First-principles data

formula	symmetry	system	theory	volume per atom [Å^3/atom]	experimental value
MnCoNi2	Pmmm	(010) biaxial strain, ε = +1%	PET-OMat-S (machine-learned potential)	11.5	-
W2MoSi6	C222	-	PET-MAD-S 1.6 (machine-learned potential)	13.3	-
rock-salt indium(III) nitride	-	-	DFT-LDA	12.4	InN (P63mc): volume = 15.39 Å³/atom (diffraction)
ordered Mg0.5Zn0.5O	P3m1	-	DFT (r2SCAN)	11.8	-
ordered PtNiGe0.75Si1.25	Pm	-	DFT (PBEsol)	13.9	-
Au2AgSn	P-6m2	-	DFT (PBE)	22.4	-
ordered Hf0.5Zr0.5Si	Pmc2_1	(010) biaxial strain, ε = +1.6%	SevenNet-l3i5 (machine-learned potential)	17.9	-
ordered Cd0.5Hg0.5Te	P3m1	-	PET-OMat-S+D3(BJ) (machine-learned potential)	34.9	-